Calculated properties

[optB86b-vdW] TmAu2 (I4/mmm): lattice parameter along the a axis = 3.663 Å, length of lattice vector c = 8.920 Å [observed: a = 3.648, c = 8.9 Å (MoSi2 type)]
[HSE06] hexagonal LaBr₃: lattice parameter along the a axis = 8.071 Å, length of lattice vector c = 4.501 Å [observed: a = 7.965, c = 4.512 Å]